Calculated properties

PBEsol run on Cu2CdPbTe4 (space group I-42m) finished: formation enthalpy = -0.1 eV per atom
PBEsol run on NpNi2 (space group R-3m, no. 166) finished: theoretical VBM–CBM gap = 0.0 eV
r2SCAN run on Mo4Co2NiAg (space group Pmm2, no. 25) finished: near-Fermi-level density of states (DOS, window half-width ≈ 0.4 eV) = 0.834 states/eV per atom
PBEsol run on Fe4PtCo3 (space group C2/m, no. 12) finished: crystal density = 10.76 g/cm^3, average nearest-neighbor distance = 2.447 Å, a = 7.928 Å, lattice constant b = 3.616 Å, c = 7.197 Å, conventional unit cell angle β = 117.0 deg
MACE-MPA-0 (machine-learned potential) run on WAu2Ni2 (space group C2/m, no. 12) finished: atomic volume = 15 Å³/atom
PBEsol run on Y3InN2 (space group P63/mmc, no. 194) finished: atomic volume = 18 Å³/atom
PET-OMat-S (machine-learned potential) run on TiCo2Al2 (space group R3m, no. 160), -2% uniaxial strain parallel to [0001] finished: atomic volume = 13 Å³/atom
PBEsol+DMFT run on MgMnRu2 (space group R-3m), -1.5% biaxial strain in the (0001) plane finished: theoretical VBM–CBM gap = 0.0 eV
rVV10 run on C48H20Cl4 (space group P-1, no. 2), at 2 GPa finished: minimum optical phonon frequency ω_min at the Γ point (imaginary modes negative) = 44.02 cm^-1
HSE06 run on KNaSr2Cl6 (space group R3, no. 146), (10-10) biaxial strain, ε = -1.6% finished: theoretical Eg (direct) = 6.657 eV, elastic strain energy = 1.685 meV per atom, mean biaxial stress (tension positive) = -0.454 GPa
vdW-DF-C09 run on Nb3Al2 (space group P4/mbm, no. 127), at 10 GPa finished: near-Fermi-level density of states (DOS, window half-width ≈ 0.2 eV) = 0.391 states/eV per atom
PBEsol run on Au2ZnSiSe4 (space group Pmn21, no. 31), -3% uniaxial strain parallel to [001] (remark: doubtful) finished: orientationally averaged effective hole mass (harmonic average) = 0.581 m_0
PBEsol+DMFT run on Fe2CoMn3 (space group P2/m, no. 10), at 8 GPa finished: maximum long-time d-shell magnetic moment in the paramagnetic phase = 0.746 μB, largest instantaneous d-shell moment m_inst = 2.147 μB, quasi-particle mass in units of the bare band mass = 1.753
PBEsol run on LaZnGe (space group P63/mmc, no. 194) finished: elastic stiffness constant C33 = 113.8 GPa, elastic stiffness constant C44 = 59.44 GPa, Poisson's ratio from the Hill-averaged bulk and shear moduli = 0.209, aggregate compressional wave velocity VP = 4.772 km s⁻¹, transverse acoustic velocity vT in polycrystalline form = 2.894 km s⁻¹, Debye characteristic temperature from elastic data = 338.1 K
HSE06 run on BiVCl6 (space group R-3) finished: theoretical VBM–CBM gap = 2.6 eV
SevenNet-0 (machine-learned potential) run on Ni4CoAl5 (space group P4/mmm, no. 123) finished: minimum optical phonon frequency ω_min at the Γ point (imaginary modes negative) = 73.89 cm^-1
HSE06 run on Ca2Nb2O7 (calcium pyroniobate) (space group C2/m, no. 12), (001) biaxial strain, ε = +1% finished: theoretical VBM–CBM gap = 5.7 eV [experiment: unstrained Ca2Nb2O7 (phase not stated): band gap = 4.3 eV (powder)]
r2SCAN run on PbZnS2 (space group I-42d, no. 122) finished: a = 6.720 Å, c = 8.377 Å, crystal density = 5.911 g/cm^3, average nearest-neighbor distance = 2.477 Å
WC run on Cs2CuAuCl6 (space group I4/mmm) finished: atomic volume = 27 Å³/atom
r2SCAN+rVV10 run on Ni2SnCuIn2 (space group P-6m2, no. 187) finished: atomic volume = 17 Å³/atom
PBEsol run on Ba3SrMg2Si4O14 (space group Cm), +1% uniaxial strain along [010] finished: theoretical Eg (direct) = 4.597 eV
TM run on Hg8S3Se4Te (space group P4/mmm, no. 123) (remark: doubtful: it includes the strain energy of another functional's geometry) finished: formation enthalpy = -0.1 eV per atom
r2SCAN run on B-divanadium pentoxide (remark: doubtful) finished: me* = 1.30 m_0
MACE-MPA-0 (machine-learned potential) run on Au2Pt7 (space group P-31m, no. 162) finished: atomic volume = 16 Å³/atom
TASK run on RbLiMoO4 (lithium rubidium molybdate) (space group P31c, no. 159), (0001) biaxial strain, ε = +0.5% finished: theoretical VBM–CBM gap = 5.6 eV
PBEsol+DMFT run on Hf3VTe8 (space group R-3m, no. 166) finished: theoretical VBM–CBM gap = 0.0 eV
MS-B86bl run on Ca2Au2Ga3Al (space group Cm), +3.6% uniaxial strain along [100], other dimensions held finished: near-Fermi-level density of states (DOS, window half-width ≈ 0.2 eV) = 0.288 states/eV per atom
r2SCAN run on Ta3W2Nb3 (space group Imm2), at 12 GPa finished: atomic volume = 17 Å³/atom
TM run on CoCu5Pd3 (space group Imm2) (remark: doubtful: the cells may be in different spin or electronic states, so their differences needn't come from the stated change) finished: near-Fermi-level density of states (DOS, window half-width ≈ 0.2 eV) = 0.964 states/eV per atom, spin polarisation near the Fermi level = -65.89 %, largest on-site spin moment = 1.870 μB
MACE-MPA-0+D3(BJ) (machine-learned potential) run on Cs2BaPb2Te4 (space group C2/m, no. 12) finished: atomic volume = 44 Å³/atom
HSE06 run on α-GeSe (space group Pnma), -3% biaxial strain in the (001) plane finished: theoretical Eg (direct) = 1.437 eV [experiment: unstrained GeSe (orthorhombic layered, Pnma): smallest direct gap = 1.21 eV (300 K, photoreflectance)]
r2SCAN+rVV10 run on CS2 (carbon bisulfide) (space group P42/mnm, no. 136) finished: crystal density = 1.595 g/cm^3, average nearest-neighbor distance = 1.552 Å, a = 5.245 Å, c = 5.761 Å, S-site bond distance averaged over the first neighbor shell = 1.552 Å [experiment: CS2 (phase not stated): density = 1.5539 g/cm³ (157.5 K)]